DFT results

With PET-OMAD-S (machine-learned potential), we obtain for Ba1 Ca1 O6 Ti2 (space group Amm2, no. 38) (-1% biaxial strain in the (001) plane) an energy relative to the unstrained structure of 2.634 meV/atom and an average in-plane stress (σxx + σyy)/2 (tensile > 0) of -3.551 GPa. In experiments on KNbO3 (P4mm), the volume is 12.98 Å³/atom (diffraction). Calculations on rhombohedral perovskite potassium niobate with DFT (r2SCAN) yield a cell volume per atom of 13.0 Å^3/atom. With DFT (PBEsol), we obtain for As1 Ga2 N1 (space group P3m1, no. 156) an a-axis length of 3.571 angstrom, a cell parameter along the c axis of 6.024 angstrom, a volumetric mass density of 5.700 g/cm³, a mean nearest-neighbour (NN) spacing of 2.090 angstrom, a shortest N–neighbor distance in the first coordination shell of 1.948 angstrom and a distance from N to its farthest first-shell neighbor of 2.123 angstrom. With DFT (PBEsol), we obtain for copper stannate (CuSnO3) (space group Pca21, no. 29) a cell volume per atom of 10.8 Å^3/atom.